Computed values

Formula; Space group; lab value; Theory; Atomic volume [Å^3/atom]
SrCd; Pm-3m; volume 32.07 Å³/atom (diffraction); MACE-MPA-0 (machine-learned potential); 34